Within HSE06@PBE, wurtzite magnesium telluride (-0.75% biaxial strain in the (0001) plane) is found to have a calculated smallest direct gap of 3.150 eV. As measured, unstrained MgTe (β, wurtzite, P63mc) has a band gap of 3.49 eV (direct).
rhombohedral Mn2HfTiO6 (R3, #146) (+1% biaxial strain in the (0001) plane) was studied in hybrid DFT (HSE06), where its calculated smallest direct gap equals 2.907 eV and its max. atomic spin moment m_s equals 4.476 Bohr magnetons.
monoclinic AlB3N3P (Cm, #8) (+3% biaxial strain in the (001) plane, other dimensions held) was studied in HSE06@PBE, where its calculated smallest direct gap equals 2.390 eV.
Within PBE+D3(BJ), tetragonal PbSnO2 (P4/nmm, #129) (+0.8% biaxial strain in the (001) plane) is found to have a calculated smallest direct gap of 1.706 eV.
Al2PAs (R3m) (-1.5% uniaxial strain along [1-100]) was studied in PBE+D4, where its calculated smallest direct gap equals 2.194 eV.
Sr2AlNbO6 (P4/mmm) (+1.6% biaxial strain in the (001) plane, other dimensions held) was studied in optB88-vdW, where its calculated smallest direct gap equals 0.977 eV.
An ultrathin sheet of SnP2S6 was studied in hybrid DFT (HSE06), where its calculated smallest direct gap equals 2.408 eV.
Within DFT (r2SCAN), monoclinic ScGaO3 (C2/m, #12) (on the lattice of LuGaO3) is found to have a calculated smallest direct gap of 3.589 eV.
α-cristobalite-like carbon dioxide was studied in HSEsol, where its calculated smallest direct gap equals 8.986 eV.
Within HSE06@PBE, BaCdF4 (P4/mmm) is found to have a calculated smallest direct gap of 6.001 eV.
Within DFT (LDA), trigonal Mg3ZnS2Se2 (P3m1, #156) is found to have a calculated smallest direct gap of 1.811 eV.
monoclinic Al8P3As5 (Pm, #6) (-1.2% uniaxial strain along [001]) was studied in HSE06@PBE, where its calculated smallest direct gap equals 2.061 eV.
Within DFT (PBE), orthorhombic K2CuAs (Cmcm, #63) (-0.75% biaxial strain in the (001) plane) is found to have a calculated smallest direct gap of 1.145 eV.
Within HSE06@PBE, monoclinic yttrium niobate (P2/c, #13) (-0.75% biaxial strain in the (010) plane) is found to have a calculated smallest direct gap of 5.742 eV. In the lab, unstrained YNbO4 (monoclinic fergusonite, C2/c) shows a band gap of 4.55 eV (powder, UV-vis diffuse reflectance).
Within DFT (LDA), hexagonal B4N3As (P-6m2, #187) is found to have a calculated smallest direct gap of 0.367 eV.
cubic magnesium metastannate (Pm-3m, #221) was studied in DFT (LDA), where its calculated smallest direct gap equals 2.135 eV.
trigonal ScGe2SbTe5 (P3m1, #156) (-1% biaxial strain in the (0001) plane) was studied in DFT (r2SCAN), where its calculated smallest direct gap equals 0.343 eV.
Within HSE06@PBE, orthorhombic Ga2SiO5 (Pnma, #62) (-3% biaxial strain in the (010) plane) is found to have a calculated smallest direct gap of 5.292 eV.
Within DFT (PBEsol), KNbO3 (Pm-3m) (+2.4% uniaxial strain along [111], other dimensions held) is found to have a calculated smallest direct gap of 2.071 eV.
ferroelectric lithium tantalate was studied in HSE06@PBE, where its calculated smallest direct gap equals 5.676 eV. Experimentally, LiTaO3 (R3c) has a smallest direct gap of 4.9 eV (298 K).
Within r2SCAN+rVV10, γ-germanium telluride is found to have a calculated smallest direct gap of 0.208 eV.
Within HSEsol, orthorhombic InBiF4 (Cmmm, #65) is found to have a calculated smallest direct gap of 2.612 eV.
Within hybrid DFT (HSE06), trigonal TiSnS3Se (P3m1, #156) is found to have a calculated smallest direct gap of 0.961 eV.
InAlN2 (Pna21) was studied in hybrid DFT (HSE06), where its calculated smallest direct gap equals 2.792 eV. Experimentally, Al0.5In0.5N (alloy, wurtzite, P63mc) has an optical gap of 2.56 eV (film, sputtered on sapphire, degenerate n-type 10^20-10^21 cm-3, Burstein-Moss shifted).
rhombohedral Mg2HfGeO6 (R3, #146) was studied in DFT (PBE), where its calculated smallest direct gap equals 4.006 eV.
tetragonal CdTeMoO6 (P-42_1m, #113) (+2.4% biaxial strain in the (001) plane) was studied in optB88-vdW, where its calculated smallest direct gap equals 3.229 eV. In experiments on unstrained CdTeMoO6 (tetragonal, P-421m), the band gap is 3.59 eV.
Within DFT (PBEsol), tetragonal Ga2Al3PAs4 (I-4m2, #119) is found to have a calculated smallest direct gap of 1.120 eV.
cubic strontium magnesium tungstate (Fm-3m, #225) was studied in DFT (PBEsol), where its calculated smallest direct gap equals 2.917 eV. In experiments on Sr2MgWO6 (I4/m), the optical gap is 3.6 eV (onset of absorption, approximate).
Within GW (G0W0@PBE), hexagonal YAuO2 (P6_3/mmc, #194) is found to have a calculated smallest direct gap of 3.830 eV.
Within PBE0, tetragonal RbKBrI (P4/mmm, #123) (+2.4% biaxial strain in the (001) plane) is found to have a calculated smallest direct gap of 5.622 eV.
orthorhombic potassium iodide (Cmcm, #63) was studied in HSE06@PBE, where its calculated smallest direct gap equals 4.675 eV. In the lab, KI (B1 (NaCl-type), Fm-3m) shows a band gap of 6.2 eV.
Within HSE06@PBE, GeSi3O8 (C2) (at 4 GPa) is found to have a calculated smallest direct gap of 6.817 eV.